| compound | symmetry | system | method | remark | result | experimental value |
|---|---|---|---|---|---|---|
| orthorhombic MoIrCoNi | Pmmm, orthorhombic | - | SevenNet-l3i5 (machine-learned potential) | - | B0 264 GPa | - |
| cubic Sr₂TiSnO₆ | Fm-3m, cubic | (110) biaxial strain, ε = +1% | rigid-ion Morse (force field) | - | atomic volume 12.9 Å³ per atom | - |
| hexagonal TiReS₄ | P-6m2, hexagonal | - | PBE+D3(BJ) | - | atomic volume 17.6 Å³ per atom | - |
| CaGa2 | I41/amd | - | PET-MAD-S 1.6 (machine-learned potential) | - | atomic volume 22.5 Å³ per atom | - |
| orthorhombic copper iron tin sulfide (Cu₂FeSnS₄) | Fmm2, orthorhombic | (001) biaxial strain, ε = +3% | PBE | - | atomic volume 20.5 Å³ per atom | unstrained Cu2FeSnS4 (P-42m): volume = 19.84 Å³/atom (diffraction) |
| tetragonal ordered EuCd₀.₅Zn₀.₅ | P4/mmm, tetragonal | under 1 GPa pressure | PBEsol | - | theoretical band gap Eg 0.00 eV | - |
| AgCuHgI4 | P222 | - | PBE | - | hole conductivity effective mass (directional harmonic mean) 0.541 m0 | - |
| rhombohedral La₅YO₉ | R3, rhombohedral | (0001) biaxial strain, ε = +2.4% | HSE06@PBE | - | theoretical smallest direct gap 5.612 eV | - |
| orthorhombic chromium(VI) oxide (CrO₃) | Ama2, orthorhombic | - | LDA | doubtful | electron effective mass 6.11 m0 | - |
| Hf6C5 | C2/m | +1.6% biaxial strain in the (001) plane | PET-MAD-S 1.6 (machine-learned potential) | - | atomic volume 13.9 Å³ per atom | - |
| cadmium telluride (CdTe) | - | (001) biaxial strain, ε = -1.2% | bond-order (force field) | - | E(ε) − E(0) 1.495 meV atom⁻¹; mean in-plane stress (negative in compression) -0.590 GPa | - |
| tetragonal HfVN₂ | P4/mmm, tetragonal | constrained to the HfNbN₂ lattice | r2SCAN | - | density of states within about 0.2 eV of the Fermi energy 0.403 states/eV per atom; average Fermi velocity 3.730 10⁵ m/s; spin polarization around the Fermi energy 57.63 %; maximum atom-resolved spin moment 2.016 μB | - |
| tetragonal silicon dioxide (SiO₂) | P4₂/mnm, tetragonal | constrained to the GeO₂ lattice | PBEsol | - | lowest zone-centre optic mode frequency (negative when imaginary) 217.8 cm^-1; mean high-frequency relative permittivity 3.921; zero-frequency electronic refractive index (directional average) 1.980; birefringence (ne − no) 0.063 | unstrained SiO2 (amorphous): electronic permittivity = 2.25; unstrained SiO2 (quartz (amethyst), P3121): size of the birefringence = 0.009 (single crystal); unstrained SiO2 (quartz): refractive index = 1.544 (at 589 nm, uniaxial crystal) |
| cubic nickel monoxide (NiO) | Fm-3m, cubic | constrained to the MnO lattice | PBEsol | - | density of states within about 0.2 eV of the Fermi energy 0.626 states/eV per atom; average Fermi velocity 2.541 10⁵ m/s; spin polarization around the Fermi energy 1.04 %; maximum atom-resolved spin moment 1.459 μB | unstrained NiO (rock salt, Fm-3m): ordered moment = 2 μB (for Ni) |
| cubic ordered Ge₀.₅Sn₀.₅O₂ | F-43m, cubic | - | rigid-ion Morse (force field) | - | B0 93 GPa | - |
| rhombohedral YZrS₂ | R-3m, rhombohedral | - | PBEsol | - | theoretical band gap Eg 0.00 eV | - |
| LaFe9Si4 | I4/mcm | - | PBE | - | theoretical E_CBM − E_VBM over the mesh k-points only (may exceed the true Eg, taken as 0 if below 0.1 eV) 0.00 eV | - |
| rhombohedral ordered InSe₀.₅S₀.₅ | R3m, rhombohedral | ε_biax = +1.5% in the (0001) plane, all other strains zero | PBE+D3(BJ) | - | mean NN distance 2.614 angstrom; shortest In–X distance (X in the first shell) 2.572 angstrom; maximum distance from In to its first-shell neighbors 2.806 angstrom | - |
| SnCdSe₂ | - | two-dimensional structure | PBE | doubtful | E_vac − E_CBM 3.79 eV | - |
| orthorhombic carbon (C) | Fmmm, orthorhombic | -1% strain applied along the [100] axis | r2SCAN | - | theoretical band gap Eg 0.00 eV | unstrained C (diamond, Fd-3m): band gap = 5.4 eV (300 K) |
| BiSbSeTe2 | - | sheet, -3% biaxial strain in its plane | PBEsol | doubtful | E_vac − E_CBM 4.00 eV | - |
| MoReS4 | Pm | +1% uniaxial strain along [100] | LDA | - | atomic volume 16.7 Å³ per atom | - |
| hexagonal VNb₂N₃ | P-62m, hexagonal | - | PBE | - | density of states within about 0.4 eV of the Fermi energy 0.301 states/eV per atom | - |
| monoclinic Ba₂LaSbO₆ | C2/m, monoclinic | - | MACE-MPA-0+D3(BJ) (machine-learned potential) | - | atomic volume 16.3 Å³ per atom | - |
| trigonal B₄N₃P | P3m1, trigonal | - | r2SCAN | - | density of states within about 0.2 eV of the Fermi energy 0.041 states/eV per atom | - |
| cubic Na₂TaNbO₆ | Fm-3m, cubic | - | PBE | - | ρ 5.488 g/cm3; mean NN distance 2.152 angstrom; lattice parameter a 7.954 angstrom; min. NN distance for Nb 1.986 angstrom | - |
| InGaAs2 | R-3m | - | PBE | - | density of states within about 0.2 eV of the Fermi energy 0.577 states/eV per atom | - |
| tetragonal vanadium dioxide (VO₂) | P4₂/mnm, tetragonal | constrained to the NbO₂ lattice | SCAN | - | density of states within about 0.2 eV of the Fermi energy 0.323 states/eV per atom; spin polarization around the Fermi energy 100 %; maximum atom-resolved spin moment 1.208 μB | - |
| AgCuSn2 | P4mm | - | rev-vdW-DF2 | - | mean NN distance 2.818 angstrom; lattice parameter a 3.208 angstrom; lattice constant c 7.978 angstrom; mean first-shell distance at the Sn site 3.189 angstrom | - |
| trigonal LaGdO₂Se | P3m1, trigonal | - | MACE-MPA-0 (machine-learned potential) | - | formation energy -3.20 eV atom⁻¹ | - |
| rhombohedral Ga₂SeTe₂ | R3m, rhombohedral | - | LDA | - | density of states within about 0.2 eV of the Fermi energy 0.429 states/eV per atom | - |
| trigonal K₃NaTe₂O₈ | P-3m1, trigonal | - | LAK | - | electron effective mass 0.53 m0 | - |